When ordered Zn0.25Cd0.75S (P-43m, cubic) is calculated with Stillinger-Weber (force field), the volume is 23.5 Å³/atom.
We ran RPBE on delta′-NbN (P63/mmc) and found that its volume is 11.1 Å³/atom. In the lab, it shows a volume of 10.55 Å³/atom (diffraction).
When Rh (Fm-3m) is calculated with PBE, the volume is 14.1 Å³/atom. Measurements on Rh (Fm-3m) find a volume of 13.75 Å³/atom (diffraction).
When CoCu2Ti (P4mm, tetragonal) is calculated with EAM (force field) (remark: doubtful: it relaxed to a cell whose proportions differ from the given one's by over 8%), the volume is 13.2 Å³/atom.
We ran PBE on PdNiSi4 (P4/mmm) and found that its volume is 14.9 Å³/atom.
When AlAs is calculated with MS2, the volume is 23.0 Å³/atom. When it is measured, the volume is 22.67 Å³/atom (diffraction).
We ran PET-MAD-S 1.6+D3(BJ) (machine-learned potential) on antifluorite K2O and found that its volume is 20.9 Å³/atom. Measurements on K2O (Fm-3m) find a volume of 22.22 Å³/atom (diffraction).
When antifluorite Mg2Si is calculated with PBEsol, the volume is 21.0 Å³/atom. As measured, Mg2Si (Fm-3m) has a volume of 21.34 Å³/atom (diffraction).
We ran PET-OMAD-S (machine-learned potential) on AlB2-type NbB2 (P6/mmm) and found that its volume is 9.1 Å³/atom.
When MoSi2-type PdTi2 (biaxial ε∥ = +1.5%, (001) plane) is calculated with PBEsol, the volume is 15.7 Å³/atom. Experimentally, unstrained PdTi2 (I4/mmm) has a volume of 16.00 Å³/atom (diffraction).
When ferroelectric NNaO2 is calculated with MACE-MPA-0 (machine-learned potential), the volume is 14.0 Å³/atom. In the lab, it shows a volume of 13.00 Å³/atom (30 K, diffraction).
We ran PET-OMAD-S (machine-learned potential) on antiperovskite Ti3InC (Pm-3m) and found that its volume is 14.8 Å³/atom.